DFT results

## Mo2ZnO4 (space group Fd-3m)
DFT-r2SCAN results
unit cell dimension a: 8.536 Å
crystal density: 6.862 g/cm³
mean nearest-neighbour distance: 1.948 Å
smallest first-neighbour distance of oxygen: 1.881 Å
longest O bond length in the first coordination shell: 2.115 Å

## C6H2I4 (space group P21/c)
rVV10 results
lowest zone-center optical phonon frequency (negative if imaginary): 21.43 cm⁻¹

## Na2AlF5 (space group Immm), using the Ag2AlF5 cell parameters
DFT-PBEsol results
bulk modulus B_0: 41 GPa

## Ag2CuPO4 (space group P1)
DFT-r2SCAN results
hole effective mass m_h* harmonically averaged over directions: 2.653 m₀

## A15 Nb3Ir, +2.4% (111) biaxial strain
DFT-PBEsol results
theoretical band gap E_g: 0.00 eV
experiment: unstrained Nb3Ir (Pm-3n): band gap 0 eV (a metal, no gap)

## V4C2InSn (space group P-6m2)
DFT-PBEsol results
bulk modulus B_0: 170 GPa

## La2Rh2PdSn3 (space group Amm2)
DFT-r2SCAN results
volume per atom: 23.6 Å3/atom

## Ta2GaGe (space group P63/mmc)
DFT-HSE06 results
average DOS within approximately ±0.2 eV of the Fermi level: 0.453 states/eV per atom

## Ta4AlSn (space group I422)
MACE-MPA-0 (machine-learned potential) results
second-order elastic constant C44: 85.02 GPa
polycrystalline Poisson's ratio ν (Hill average): 0.366
longitudinal sound velocity v_l (polycrystalline): 4.993 km/s
polycrystalline transverse sound velocity: 2.298 km/s
Debye temperature Θ_D from the average sound velocity: 291.1 K

## Mn2CuAu3 (space group Cmmm), under +2.4% shear between [001] and [100]
PBEsol+DMFT results
largest persistent d-electron local moment in the paramagnet: 3.782 Bohr magnetons
highest instantaneous on-site magnetic moment of the d electrons: 3.876 Bohr magnetons

## Co2PtCu4 (space group P1)
DFT-r2SCAN results
unit cell dimension a: 4.400 Å
b: 4.485 Å
unit-cell edge length c: 4.498 Å
crystal density: 11.14 g/cm³
mean nearest-neighbour distance: 2.507 Å

## K4Sn4As2BiSb (space group I4mm)
PET-MAD-S 1.6 (machine-learned potential) results
formation enthalpy: -0.29 eV per atom

## delta-dinickel silicide
r2SCAN+rVV10 results
volume per atom: 10.6 Å3/atom
experiment: volume 10.87 Å³/atom (diffraction)

## SrCuO2 (space group Cmmm)
DFT-PBEsol results
Debye temperature Θ_D from the average sound velocity: 396.2 K

## molybdenum disulphide (MoS2) (space group P4_2/mnm)
SCAN results
average DOS within approximately ±0.2 eV of the Fermi level: 0.589 states/eV per atom

## Cd4STe3 (space group R3m)
DFT (LDA) results
formation enthalpy: -0.35 eV per atom